Task: estimate the r2SCAN+U result for La2MnGaO6 (P2_1/c, no. 14).
Answer: Mn local moment 3.33 μ_B

Task: estimate the r2SCAN+rVV10 result for Cs3LiU2Te6 (C2/m, no. 12).
Answer: U local moment 2.23 μ_B

Q: What does r2SCAN meta-GGA give for FeIr2Pt (I-4m2, no. 119)?
A: The Fe local moment is 3.34 μ_B and the Pt local moment is 0.16 μ_B.

Q: What does r2SCAN meta-GGA give for Ba3YIr2O9 (P63/mmc)?
A: The Ir local moment is 0.17 μ_B.

Q: What does r2SCAN meta-GGA give for Fe2RhPd2 (C2/m, no. 12)?
A: The Fe local moment is 3.34 μ_B, the Rh local moment is 0.92 μ_B and the Pd local moment is 0.37 μ_B.

Q: What does r2SCAN meta-GGA give for KMnTc2O8 (P-3m1, no. 164)?
A: The Mn local moment is 3.92 μ_B and the Tc local moment is -0.11 μ_B.

Task: estimate the r2SCAN meta-GGA result for TaNiIrAl (I-4m2).
Answer: Ta local moment 0.14 μ_B, Ni local moment 0.66 μ_B and Ir local moment 0.15 μ_B

Q: What does r2SCAN+U give for RbTl2NpF8 (I-4m2, no. 119)?
A: The Np local moment is 1.83 μ_B.

Q: What does r2SCAN meta-GGA give for Pd3PtAg (C2/m, no. 12)?
A: The Pt local moment is 0.37 μ_B.

Task: estimate the r2SCAN+U+rVV10 result for C12H22Cl2CoN2O12 (P-1, no. 2).
Answer: Co local moment 2.65 μ_B

Q: What does r2SCAN meta-GGA give for CoPt2 (Pnma, no. 62)?
A: The Co local moment is 2.27 μ_B.

In the lab, LiYbF4 (I41/a) shows an ordered moment of 1.9 μB (for Yb, 0.05 K, neutron powder diffraction).
Task: estimate the r2SCAN meta-GGA result for scheelite-type LiYbF4.
Answer: Yb local moment 0.97 μ_B

Q: What does r2SCAN meta-GGA give for FeCoRhZn (F-43m)?
A: The Fe local moment is 3.13 μ_B, the Co local moment is 1.68 μ_B, the Rh local moment is 0.44 μ_B and the Zn local moment is -0.06 μ_B.

Task: estimate the r2SCAN+rVV10 result for CoMnSe2 (P-4m2, no. 115).
Answer: Co local moment -2.12 μ_B, Mn local moment 3.98 μ_B and Se local moment -0.05 μ_B

Q: What does r2SCAN meta-GGA give for V2W3Cr2 (R-3m)?
A: The V local moment is -0.57 μ_B and the Cr local moment is 0.74 μ_B.

Q: What does r2SCAN+U+rVV10 give for CuMn3I8 (C2/m, no. 12)?
A: The Cu local moment is -0.35 μ_B.

Task: estimate the r2SCAN meta-GGA result for CaNiPt2 (R-3m, no. 166).
Answer: Pt local moment 0.03 μ_B

Q: What does r2SCAN+U give for AgNi2Cl6 (P-31m, no. 162)?
A: The Ag local moment is -0.28 μ_B and the Ni local moment is 1.61 μ_B.

Q: What does r2SCAN meta-GGA give for LiGdCu2As2 (P-3m1)?
A: The Gd local moment is 7.02 μ_B and the As local moment is -0.03 μ_B.

Task: estimate the r2SCAN+U result for NiNpMoO6 (P-31c, no. 163).
Answer: Ni local moment -1.65 μ_B, Np local moment 1.30 μ_B, Mo local moment 1.05 μ_B and O local moment -0.10 μ_B

Task: estimate the r2SCAN+U result for LiCuNpO4 (Imma, no. 74).
Answer: Cu local moment -0.07 μ_B and Np local moment 0.95 μ_B

Q: What does r2SCAN meta-GGA give for TiV4W3 (P4/mmm, no. 123)?
A: The Ti local moment is 0.54 μ_B and the V local moment is 0.44 μ_B.

Q: What does r2SCAN meta-GGA give for CoNi12Ge3 (P4/mmm, no. 123)?
A: The Co local moment is 2.14 μ_B.

Task: estimate the r2SCAN meta-GGA result for BaLaPuO6 (P-31c, no. 163).
Answer: Pu local moment 1.16 μ_B and O local moment -0.06 μ_B